beta-SrCN2 (space group R-3m), strained +3.6% in shear between [11-20] and [0001] / r²SCAN / calculated smallest direct gap: 4.531 eV
ordered Cd0.2Zn0.8Te (space group Imm2) / HSE06 / calculated smallest direct gap: 2.030 eV
Sn2HfGeN4 (space group Cm) / HSE06 / calculated smallest direct gap: 2.276 eV
Zn4S3Se (space group P-4m2), at 16 GPa / DD-r2SCANH / calculated smallest direct gap: 4.107 eV
ordered Mg0.5Zn0.5Te (space group Pmc21), -1.2% equibiaxial strain in (100) / vdW-DF-C09 / calculated smallest direct gap: 1.708 eV
Cd3SeTe2 (space group I-4m2) / HSE06@PBE / calculated smallest direct gap: 1.275 eV
Mg2HgZn3Se6 (space group P3m1) / HSE06 / calculated smallest direct gap: 1.436 eV
AlBr2I (space group Cmcm) / HSE06 / calculated smallest direct gap: 2.548 eV
AlGaN2 (space group Pmn21) / r²SCAN / calculated smallest direct gap: 3.435 eV
SrZn2O3 (space group Immm) / DD-r2SCANH / calculated smallest direct gap: 4.699 eV
Ca3BAsO3 (space group P63/mmc) / r2SCAN+D4 / calculated smallest direct gap: 2.852 eV
ScCuSe2 (space group P-421m), lattice parameters set to ScCuS2 values / RS-DDH / calculated smallest direct gap: 1.394 eV
Al3BP4 (space group R3m), on the lattice of Al3BAs4 / TASK / calculated smallest direct gap: 1.443 eV
SrCO3 (space group R3m), -0.75% equibiaxial strain in (11-20) / HSE06 / calculated smallest direct gap: 6.513 eV / energy relative to the unstrained cell: 0.739 meV/atom / mean in-plane stress, positive in tension: -0.845 GPa
InAl3N4 (space group P3m1), +2% uniaxial strain along [0001] / r²SCAN / calculated smallest direct gap: 1.619 eV
NbFeSb half-Heusler / MGGAC / calculated smallest direct gap: 1.496 eV
BaMg2O3 (space group Immm) / HSE06 / calculated smallest direct gap: 4.963 eV
Mg4NbPN6 (space group Cm) / HSE06 / calculated smallest direct gap: 3.573 eV / hole mass (harmonic mean over directions): 1.639 m_e
TlTaF6 (space group Fm-3m) / r²SCAN / calculated smallest direct gap: 5.534 eV
CdIn2GeO6 (space group R3) / rMS-RPBEl / calculated smallest direct gap: 1.280 eV
ordered Mg0.875Zn0.125O (space group Cmmm) / HSE06 / calculated smallest direct gap: 5.965 eV
LiRbHgTe (space group F-43m) / r²SCAN / calculated smallest direct gap: 1.859 eV
BiAlSb2S6 (space group R3m) / DD-r2SCANH / calculated smallest direct gap: 1.299 eV
rhombohedral KNbO3 (space group R3m) / PBE0@PBE / calculated smallest direct gap: 5.671 eV
InAl2As3 (space group I-4m2) / HSE06 / calculated smallest direct gap: 1.879 eV
Ca6Ge2O (space group Fm-3m), lattice parameters set to Ca6Sn2O values / HSE06 / calculated smallest direct gap: 0.966 eV
BeZnSe2 (space group Pmc21) / PBEsol / calculated smallest direct gap: 2.334 eV
GaAl2N3 (space group P-3m1), +1% uniaxial strain along [11-20] / r²SCAN / calculated smallest direct gap: 4.716 eV; vs expt.: GaAl2N3 (alloy, P63mc): band gap 4.87 eV (film, optical transmittance and reflectance)
α-PtO2 (space group P-3m1) / HSE06+D3(BJ) / calculated smallest direct gap: 3.543 eV
InAl2P2As (space group I-4m2) / PBEsol / calculated smallest direct gap: 1.675 eV
AgH4MoNS4 (space group I-4) / B1WC / calculated smallest direct gap: 2.557 eV
ordered K0.5Cs0.5MgP (space group P4mm) / WC / calculated smallest direct gap: 1.451 eV